DFT results

1. Mg$_2$LiNi in #123: PBEsol frequency of the lowest Γ-point optical mode (negative values denote imaginary frequencies) 114.9 1/cm, 300 K lattice-scattering resistivity in the basal plane 12.62 micro-ohm cm, phonon-limited resistivity along the c axis at 300 K 17.28 micro-ohm cm, dimensionless electron–phonon coupling λ$_{el}$-ph 0.366, conduction-electron mean free path at 300 K 7.754 nm
2. MoSi2-type Ti$_2$Zn: r2SCAN atomic volume 16.1 A^3/atom
3. Hf$_2$Se$_4$Br$_3$Cl in #1: rVV10 hole effective mass m$_h$* harmonically averaged over directions 1.500 m₀, Hill shear modulus 14.48 GPa, Hill-averaged Young's modulus 36.73 GPa, largest normal-mode wavenumber at the simulation cell's Brillouin-zone center 292.6 1/cm, excess enthalpy over a mechanical mixture of P-1 HfSe$_2$Cl$_2$ and P-1 HfSe$_2$Br$_2$ 2.184 meV per atom, VRH Poisson's ratio 0.269
4. ZnVN$_2$ in #166: r2SCAN atomic volume 9.2 A^3/atom
5. HfGe$_3$S$_2$Se$_6$ in #6: LDA calculated VBM–CBM gap 0.00 eV
6. NOF in #19, at 1.5 GPa: rVV10 (remark: doubtful: the cells may differ in a second way, such as a distortion that only some of them made, so their differences needn't come from the stated change) frequency of the lowest Γ-point optical mode (negative values denote imaginary frequencies) 49.36 1/cm
7. Y$_2$ScPt$_6$Pd$_3$ in #12: PBEsol near-Fermi-level density of states (DOS, window half-width ≈ 0.4 eV) 0.682 states/eV per atom
8. AgSbF$_6$ in #148: PBEsol+D3(BJ) calculated VBM–CBM gap 0.91 eV
9. Cu$_2$SnCl$_6$ in #146, ε$_{biax}$ = -3% in the (0001) plane: PBEsol calculated E$_g$^dir 0.781 eV
10. TiMo$_3$ in #63: r2SCAN crystallographic density D$_x$ 8.947 g/cm3, average nearest-neighbor distance 2.710 Å, unit-cell edge length a 6.317 Å, lattice constant b 8.839 Å, length of lattice vector c 4.463 Å, mean first-shell distance at the Mo site 2.891 Å
11. Ga$_2$Al$_2$S$_2$Te$_3$Se in #1: PBEsol atomic volume 27.1 A^3/atom
12. BaCoSO in P21/m: PBEsol maximum local spin moment 1.728 μB [measured: BaCoSO (orthorhombic, BaZnSO type, Cmcm): ordered moment = 2.75 μB (for Co, neutron powder diffraction)]
13. HfPtSi in #62: r2SCAN formation energy -1.17 eV/atom
14. KAuCdS2 in P2/c: r2SCAN+rVV10 (remark: doubtful: it includes the strain energy of another functional's geometry) formation energy -0.86 eV/atom
15. Nb$_2$Pt$_3$ in #139: PET-OMat-S (machine-learned potential) atomic volume 16.9 A^3/atom
16. rutile TiO$_2$, under +5.4% shear between [110] and [001]: r2SCAN (remark: doubtful: two programs disagree under PBEsol) frequency of the lowest Γ-point optical mode (negative values denote imaginary frequencies) -101.3 1/cm